Simulation summary

monoclinic NbV3O8 in C2/m, monoclinic was studied in SCAN (remark: doubtful: it includes the strain energy of another functional's geometry), where its ΔH_f equals -2.71 eV atom⁻¹.
orthorhombic B2AlAs3 in Imm2, orthorhombic was studied in r2SCAN, where its V/N equals 16.5 Å3/atom.
Within PBE, monoclinic HfMoS4 in Pm, monoclinic (under biaxial strain of -1% in the (001) plane) is found to have an electronic DOS in a window of about ±0.2 eV centered on the Fermi energy of 0.518 states/eV per atom.
Within PBE, cubic Ti6Ni7Ga16 in Fm-3m, cubic is found to have a maximum site-projected spin moment of 0.000 Bohr magnetons.
Within r2SCAN, orthorhombic ordered Cd0.5Zn0.5Sn2O5 in Amm2, orthorhombic (under biaxial strain of +2% in the (010) plane) is found to have a V/N of 13.9 Å3/atom.
Within PBEsol, trigonal PbSiGe2 in P3m1, trigonal (-1.5% uniaxial strain parallel to [11-20]) is found to have an electronic DOS in a window of about ±0.2 eV centered on the Fermi energy of 0.147 states/eV per atom, a strain energy of 1.687 meV atom⁻¹ and a longitudinal stress in uniaxial tension (+) or compression (−) of -1.316 GPa.
Within PBEsol+U, tetragonal CsKMnF4 in I4mm, tetragonal (in the RbKMnF4 lattice) is found to have a maximum site-projected spin moment of 4.638 Bohr magnetons.
Within PBE, an isolated sheet of MoS2 is found to have a unit-cell parameter a of 3.183 angstrom, a mean nearest-neighbour (NN) spacing of 2.412 angstrom, a geometric thickness (center to center of the outermost atoms) of 3.126 angstrom, a minimum distance from S to its nearest neighbors of 2.412 angstrom and a maximum distance from S to its first-shell neighbors of 2.412 angstrom.
Within PBEsol, Sc4Al3N7 in Immm (-1.2% biaxial strain in the (001) plane) is found to have a maximum distance from Al to its first-shell neighbors of 2.158 angstrom and a strain component in the direction normal to (001) of 0.534 %.
Cs2SnI6 double perovskite was studied in PET-OMAD-S+D3(BJ) (machine-learned potential) (remark: without LO-TO splitting), where its top zone-centre optical mode equals 167 cm⁻¹.
tetragonal MnFe2Ni2 in I4mm, tetragonal (-1% uniaxial strain parallel to [001]) was studied in PBE, where its unit-cell parameter a equals 2.487 angstrom, its unit-cell edge length c equals 17.43 angstrom, its crystal density equals 8.747 g cm⁻³, its mean nearest-neighbour (NN) spacing equals 2.440 angstrom, its minimum distance from Fe to its nearest neighbors equals 2.369 angstrom and its maximum distance from Fe to its first-shell neighbors equals 2.521 angstrom.
Sn3Si7 in R3m (-0.75% biaxial strain in the (0001) plane) was studied in LDA, where its V/N equals 23.0 Å3/atom.
An isolated sheet of WSeTe (uniaxial strain of +1% parallel to the shortest primitive vector, no Poisson relaxation) was studied in HSE06@PBE, where its calculated energy gap equals 1.82 eV.
Within PBEsol, L12 PdAu3 in Pm-3m, cubic (uniaxial ε_[001] = +3%, ε_⊥ = 0) (remark: without LO-TO splitting) is found to have a top zone-centre optical mode of 161 cm⁻¹.
Within r2SCAN, orthorhombic TiWO5 in Pmc21, orthorhombic (remark: doubtful) is found to have a directionally averaged hole effective mass (harmonic mean) of 3.954 m_e.
rhombohedral GeSb2Te4 in R-3m, rhombohedral was studied in PBEsol (remark: doubtful), where its electronic DOS in a window of about ±0.2 eV centered on the Fermi energy equals 0.326 states/eV per atom.
An isolated sheet of PtS2 was studied in PBE, where its ionization potential equals 6.37 eV.
Within rSCAN, tetragonal Cs2SiCl2F4 in I4/mmm, tetragonal (under biaxial strain of -0.5% in the (110) plane) is found to have a calculated energy gap of 6.09 eV.
Within PBEsol, vacancy-ordered double perovskite Rb2SnCl6 (uniaxial ε_[110] = +3%, ε_⊥ = 0) is found to have an electron band mass of 0.51 m_e.
Within optB88-vdW, NbW3Se6Te2 in Pm (+1.6% uniaxial strain along [010], other dimensions held) (remark: doubtful) is found to have an electronic DOS in a window of about ±0.4 eV centered on the Fermi energy of 0.272 states/eV per atom.
Within PBEsol, Si3C2Ge in Imm2 is found to have a unit-cell parameter a of 3.132 angstrom, a unit cell dimension b of 10.28 angstrom, a unit-cell edge length c of 4.855 angstrom, a crystal density of 3.844 g cm⁻³ and a mean nearest-neighbour (NN) spacing of 1.988 angstrom.
tetragonal GeO2 was studied in PBE, where its ΔH_f equals -1.61 eV atom⁻¹. In the lab, GeO2 (P42/mnm) shows a formation enthalpy of -580.1 kJ/mol (298.15 K).
Within r2SCAN, cubic Mo in Fm-3m, cubic is found to have an electronic DOS in a window of about ±0.2 eV centered on the Fermi energy of 1.159 states/eV per atom, a mean magnitude of the group velocity on the Fermi surface of 5.609 10⁵ m/s and a ΔE vs. BCC of 485.4 meV atom⁻¹.
Within mBJ, monoclinic GeSi2N4 in Cc, monoclinic (under biaxial strain of -2.25% in the (001) plane) is found to have an electron band mass of 0.53 m_e.
Within MS2, hexagonal Li3P is found to have a V/N of 14.1 Å3/atom. In the lab, Li3P (P63/mmc) shows a volume of 14.63 Å³/atom (167 K, diffraction).
Within TPSS, fct CoPt is found to have a magnetic moment of 1.18 μ_B/atom. Experiment gives it a net moment of 1.2 μB/atom.
monoclinic ordered NaSbTe0.5Se1.5 in Pm, monoclinic (under biaxial strain of -3% in the (001) plane) was studied in GW (G0W0 from PBE), where its calculated smallest valence-to-conduction band gap at the same k-point equals 1.635 eV.
monoclinic ordered TiSi0.5Ge0.5 in P2/m, monoclinic was studied in PET-OMAD-S (machine-learned potential), where its bulk modulus B_0 equals 126 GPa.
Within r²SCAN+rVV10, monoclinic ordered NbMoSe2.5Te1.5 in Pm, monoclinic (+0.8% uniaxial strain parallel to [001]) is found to have a calculated energy gap of 0.00 eV.
Er2V2Ti2Si5 in Ibam was studied in PBE, where its unit-cell parameter a equals 8.070 angstrom, its unit cell dimension b equals 17.41 angstrom and its unit-cell edge length c equals 5.233 angstrom.
cubic LaAlO3 in Pm-3m, cubic ((111) plane strained biaxially by +2.4%, remaining dimensions unchanged) was studied in MACE-MPA-0 (machine-learned potential), where its strain energy equals 18.75 meV atom⁻¹ and its average in-plane stress (tensile positive) equals 10.71 GPa.
Within EAM (force field), L10 AuAg in P4/mmm, tetragonal is found to have a G_Hill of 34.50 GPa, a Young's modulus (Voigt–Reuss–Hill average) of 95.48 GPa, a Poisson's ratio ν_H in the Hill approximation of 0.384, a longitudinal wave speed c_L in a polycrystal of 3.481 km s⁻¹, a S-wave velocity of the polycrystalline material of 1.511 km s⁻¹ and a Debye characteristic temperature from elastic data of 198.6 K.